Calculated properties

Measurements on HgCs2O2 (I4/mmm) find a = 4.35, c = 14.51 Å (diffraction). With PBE, we obtain for tetragonal HgCs2O2 (I4/mmm) a density of 5.489 g/cm³, a mean distance to the nearest neighbour of 2.366 Å, a lattice constant a of 4.542 Å, a lattice constant c of 14.62 Å and a mean distance from the Cs site to its 5 nearest neighbours of 3.171 Å.

Calculations on InAlAsN (Pmm2) (+0.75% biaxial strain in the (001) plane) with PBE yield a volume of 18.9 Å³ per atom.

Calculations on rhombohedral LaBa2SbO6 (R-3) (biaxial ε∥ = +1%, (0001) plane) with r2SCAN yield a lowest optical phonon at the zone centre (negative if imaginary) of 56.32 cm⁻¹.

Calculations on hexagonal gallium phosphide (-1% [11-20] uniaxial strain) with GFN1-xTB (tight binding) yield a lowest optical phonon at the zone centre (negative if imaginary) of 71.42 cm⁻¹.

With vdW-DF2, we obtain for monoclinic AlGaO3 (biaxially strained by -3% in the (001) plane, cell otherwise fixed) a mean electron effective mass of 0.35 electron masses.

Calculations on orthorhombic nickel germanide (Pnma) with MS2 yield a density of states within about 0.2 eV of the Fermi level of 0.277 states/eV per atom.

Calculations on Si7C4Ge3 (R3m) (at 0.5 GPa) with rev-vdW-DF2 yield a volume of 14.3 Å³ per atom.

With rev-vdW-DF2, we obtain for trigonal ReSnS3Se (P3m1) a volume of 21.3 Å³ per atom.

Calculations on rhombohedral ZnHgSeTe (R3m) with PBE (remark: doubtful) yield an elastic constant C44 of 14.28 GPa, a Poisson's ratio (Hill average) of 0.350, a longitudinal speed of sound in a polycrystal of 3.030 km/s, a transverse speed of sound in a polycrystal of 1.456 km/s and an elastic Debye temperature of 156.2 K.

Calculations on InGa5As5Sb (P3m1) with MACE-MPA-0 (machine-learned potential) yield a bulk modulus of 53 GPa.

Calculations on Cd3ZnSe4 (P-43m) with PBEsol yield a lattice constant a of 5.972 Å, a density of 5.602 g/cm³ and a mean distance to the nearest neighbour of 2.524 Å.

Calculations on hexagonal SnGaKO4 (P63) with r2SCAN yield a computed band gap of 2.93 eV.

With GFN1-xTB (tight binding), we obtain for orthorhombic ordered MoS0.5Se1.5 (Imm2) (biaxial ε∥ = -1%, (010) plane) (remark: doubtful: it relaxed to a cell whose proportions differ from the given one's by over 8%) a hole mass (harmonic mean over directions) of 1.394 m_e, an energy relative to the unstrained cell of 2.013 meV/atom and a mean in-plane stress, positive in tension of -1.666 GPa.

Calculations on tetragonal La3Si2 (P4/mbm) (external pressure of 2 GPa) with LDA yield a change in volume of -2.800 %.

Calculations on hexagonal AlTaTiC (P63mc) with PET-MAD-S 1.6 (machine-learned potential) yield a volume of 13.9 Å³ per atom.

Calculations on ScP (Fm-3m) with LDA yield a density of states within about 0.2 eV of the Fermi level of 0.134 states/eV per atom, a shear modulus (Hill average) of 70.44 GPa, a Young's modulus (Hill average) of 174.3 GPa, an elastic constant C11 of 258.4 GPa, an elastic constant C12 of 36.59 GPa and an elastic constant C44 of 51.55 GPa.

In experiments on CdSe (P63mc), the band gap is 1.74 eV (α, 298 K). Calculations on wurtzite CdSe (P63mc) with PBE yield a computed smallest direct gap of 0.543 eV.

Measurements on unstrained SiO2 (P42/mnm) find a highest zone-centre phonon of 966.2 cm⁻¹ (Raman). Calculations on hexagonal SiO2 (silica) (P6422) (biaxial ε∥ = +1.6%, (0001) plane) with Vashishta (force field) (remark: without LO-TO splitting) yield a highest zone-center phonon frequency of 568 cm⁻¹.

With GFN1-xTB (tight binding), we obtain for hexagonal ZrMoSe4 (P-6m2) (biaxially strained by +2% in the (0001) plane, cell otherwise fixed) (remark: doubtful: it relaxed to a cell whose proportions differ from the given one's by over 8%; without LO-TO splitting) a highest zone-center phonon frequency of 258 cm⁻¹.

With PBE, we obtain for tetragonal AlIn2As3 (I-4m2) (biaxial ε∥ = -3.6%, (110) plane) a strain normal to the (110) plane of 3.555 %.

With rev-vdW-DF2, we obtain for orthorhombic InBNSb (Pmm2) a density of states within about 0.2 eV of the Fermi level of 0.336 states/eV per atom.

Calculations on 1T-NbSe2 (P-3m1) (-1.5% biaxial strain in the (0001) plane, other dimensions held) with LDA yield a density of states within about 0.2 eV of the Fermi level of 0.517 states/eV per atom and a mean Fermi velocity of 5.543 10⁵ m/s.

With rev-vdW-DF2, we obtain for trigonal AlInB2N4 (P3m1) (constrained to the GaAlB2N4 lattice) a mean distance to the nearest neighbour of 1.708 Å and a mean distance from the In site to its 3 nearest neighbours of 1.999 Å.

Calculations on a two-dimensional crystal of PbO (lead(II) oxide) with HSE06 yield a computed band gap of 3.36 eV.

Experiment gives unstrained Si3N4 (α hexagonal, P31c) a density of 3.18 g/cm³ (theoretical density). Experiment gives unstrained Si3N4 (α, P31c) a = 7.748 Å (X-ray diffraction). With PBE, we obtain for α-silicon nitride (biaxial ε∥ = -1.5%, (0001) plane) a lattice constant a of 7.692 Å, a lattice constant c of 5.709 Å, a density of 3.185 g/cm³, a mean distance to the nearest neighbour of 1.729 Å, a shortest distance from N to its first shell of neighbours of 1.723 Å and a longest distance from N to its first shell of neighbours of 1.754 Å.

Calculations on ZrSe2 (P-3m1) with LDA yield a volume of 23.8 Å³ per atom.

With LDA, we obtain for orthorhombic ordered Zr0.5Ti0.5Ge (Amm2) (biaxial ε∥ = +1%, (001) plane) a computed band gap of 0.00 eV.

With LDA, we obtain for tetragonal MoTiN (I-4m2) a density of states within about 0.2 eV of the Fermi level of 0.527 states/eV per atom.

Calculations on rhombohedral Bi2Te3 (bismuth telluride) (R-3m) (biaxial ε∥ = -0.8%, (0001) plane) with GFN1-xTB (tight binding) yield an energy relative to the unstrained cell of 0.510 meV/atom and a mean in-plane stress, positive in tension of -0.344 GPa.

With PET-MAD-S 1.6+D3(BJ) (machine-learned potential), we obtain for orthorhombic Al3AsSb2 (Imm2) a shear modulus (Hill average) of 31.71 GPa and a Young's modulus (Hill average) of 80.24 GPa.

With SevenNet-0 (machine-learned potential), we obtain for cubic SrVO3 (Pm-3m) (+1.2% biaxial strain in the (110) plane) an energy relative to the unstrained cell of 1.801 meV/atom and a mean in-plane stress, positive in tension of 2.059 GPa.

With SevenNet-0+D3(BJ) (machine-learned potential), we obtain for rhombohedral GaAlYLaO6 (R3) a volume of 11.1 Å³ per atom.